Simulation summary

We ran DFT (PBEsol) on U2RhCd8 in P4/mmm and found that its D_calc is 10.19 g/cc, its mean distance to the closest neighbouring atom is 2.727 Å, its lattice parameter along the a axis is 5.381 Å, its unit cell dimension c is 8.321 Å and its average distance from the Cd site to its first coordination shell is 3.190 Å.
We ran DFT (r2SCAN) on monoclinic pentavanadium octasulfide in C2/m, monoclinic (+1% biaxial strain in the (100) plane) and found that its largest on-site spin moment is 1.971 μ_B, its ΔE vs. the undeformed cell is 1.719 meV/atom and its direction-averaged in-plane stress σip (positive for tension) is 1.638 GPa. Experiment gives unstrained V5S8 (C2/m) an ordered moment of 1.5 μB (for V, neutron diffraction).
We ran DFT (r2SCAN) on tetragonal Sr2Sc2O5 in P4/mmm, tetragonal (-2.25% biaxial strain in the (100) plane) and found that its calculated band gap Eg is 2.58 eV.
We ran PBEsol+SOC on tetragonal CoPt5 in P4/mmm, tetragonal and found that its near-Fermi-level density of states (DOS, window half-width ≈ 0.2 eV) is 1.370 states/eV per atom, its largest on-site spin moment is 1.888 μ_B and its largest absolute orbital contribution to an atom's magnetic moment is 0.058 μ_B.
When tetragonal SrZn3Ga in I4mm, tetragonal (+0.75% biaxial strain in the (110) plane) is calculated with WC, the near-Fermi-level density of states (DOS, window half-width ≈ 0.2 eV) is 0.434 states/eV per atom, the ΔE vs. the undeformed cell is 0.894 meV/atom and the direction-averaged in-plane stress σip (positive for tension) is 0.854 GPa.
We ran DFT (r2SCAN) on a nanosheet of SnMoTe4 and found that its near-Fermi-level density of states (DOS, window half-width ≈ 0.2 eV) is 0.634 states/eV per atom.
We ran DFT (PBEsol) on tetragonal Ta3Mo4 in I4/mmm, tetragonal (on the lattice of Ta3V4) and found that its calculated band gap Eg is 0.00 eV.
We ran hybrid DFT (HSE06) on trigonal ordered Rb0.5Na0.5PbSb in P3m1, trigonal and found that its calculated band gap Eg is 0.39 eV.
When cubic silver tetracyanoborate in P-43m, cubic is calculated with HSE03, the calculated lowest direct bandgap is 5.865 eV and the median photon energy of the optical transitions is 9.496 eV.
We ran LAK on hexagonal Hf4AuHgC2 in P-6m2, hexagonal and found that its near-Fermi-level density of states (DOS, window half-width ≈ 0.2 eV) is 0.500 states/eV per atom.
When monoclinic Na2PtO3 in C2/m, monoclinic is calculated with GW (G0W0@PBEsol), the calculated band gap Eg is 2.95 eV.
We ran EAM (force field) on trigonal Co7Ni2Cu in P3m1, trigonal (at 8 GPa) and found that its atomic volume is 10.7 Å³ per atom.
We ran optPBE-vdW on AuCuS in Cmcm and found that its heat of formation is -0.15 eV per atom.
We ran hybrid DFT (HSE06) on monoclinic Cu2SiSeS2 in Cc, monoclinic and found that its calculated lowest direct bandgap is 2.046 eV and its hole conductivity effective mass (directional harmonic mean) is 0.603 m_e.
When rhombohedral Ga7As4Sb3 in R3, rhombohedral (on the lattice of In7As4Sb3) is calculated with DFT (PBEsol), the shear modulus (VRH average) is 25.40 GPa, the isotropic Young's modulus in the Voigt–Reuss–Hill (VRH) scheme is 52.18 GPa, the c11 is 53.71 GPa, the c12 is 1.88 GPa, the c13 is -0.60 GPa and the c33 is 56.88 GPa.
When Na2OsRuF12 in C2 is calculated with SevenNet-0 (machine-learned potential), the atomic volume is 15.7 Å³ per atom.
When triclinic V2FePtNi4Pd4 in P1, triclinic is calculated with DFT (r2SCAN), the near-Fermi-level density of states (DOS, window half-width ≈ 0.4 eV) is 0.859 states/eV per atom, the near-EF spin polarization is 20.26 % and the largest on-site spin moment is 3.434 μ_B.
When beta-digallium triselenide in Cc, monoclinic is calculated with DFT (r2SCAN), the hole conductivity effective mass (directional harmonic mean) is 0.405 m_e.
When hexagonal Cu6CoNi in P-6m2, hexagonal is calculated with DFT (r2SCAN), the net magnetic moment μ is 0.24 μ_B/atom.
We ran DFT (r2SCAN) on cubic CoCu in Pm-3m, cubic and found that its net magnetic moment μ is 0.87 μ_B/atom.
We ran vdW-DF-cx on rhombohedral Y4PdAu2Zn in R-3m, rhombohedral and found that its atomic volume is 21.7 Å³ per atom.
When LiMgLa2Ru2Si4 in C222 is calculated with hybrid DFT (HSE06), the near-Fermi-level density of states (DOS, window half-width ≈ 0.2 eV) is 0.534 states/eV per atom.
When Y2Au6Al in C2/m is calculated with DFT-LDA, the near-Fermi-level density of states (DOS, window half-width ≈ 0.2 eV) is 0.387 states/eV per atom.
When tetragonal Ba2Ni3PdP8 in P-4m2, tetragonal is calculated with SevenNet-l3i5 (machine-learned potential) (remark: without LO-TO splitting), the top zone-centre optical mode is 450 cm-1.
When Cs3KAg2Sb2 in Pm is calculated with rMGGAC, the calculated lowest direct bandgap is 1.579 eV.
When rhombohedral CaY3Zn8 in R3m, rhombohedral is calculated with DFT (r2SCAN) (remark: doubtful: the average over energy may be far from the value at the Fermi level itself, and can even change the other way), the near-Fermi-level density of states (DOS, window half-width ≈ 0.4 eV) is 0.497 states/eV per atom.
When monoclinic La6BiSbS6 in Cm, monoclinic is calculated with MACE-MPA-0 (machine-learned potential) (remark: without LO-TO splitting), the top zone-centre optical mode is 263 cm-1.
When hexagonal Ni7Ge in P-6m2, hexagonal is calculated with r²SCAN-L, the net magnetic moment μ is 0.35 μ_B/atom.
When monoclinic Na2InNiF8 in P2/m, monoclinic is calculated with rev-vdW-DF2, the heat of formation is -2.39 eV per atom.
We ran hybrid DFT (HSE06) on tetragonal CoPtRh3Al3 in P4mm, tetragonal and found that its atomic volume is 13.0 Å³ per atom.
We ran PET-OMat-S (machine-learned potential) on Os4O5 in Cmcm and found that its shear modulus (VRH average) is 54.08 GPa, its isotropic Young's modulus in the Voigt–Reuss–Hill (VRH) scheme is 146.2 GPa, its νH is 0.352, its polycrystalline longitudinal sound velocity is 4.399 km s⁻¹, its S-wave velocity of the polycrystalline material is 2.104 km s⁻¹ and its elastic-constant Debye temperature TD is 301.9 K.
We ran DFT (r2SCAN) on tetragonal Zr3VCN3 in P4/mmm, tetragonal (on the lattice of Zr3HfCN3) and found that its near-Fermi-level density of states (DOS, window half-width ≈ 0.2 eV) is 0.357 states/eV per atom, its near-EF spin polarization is 41.64 % and its largest on-site spin moment is 1.864 μ_B.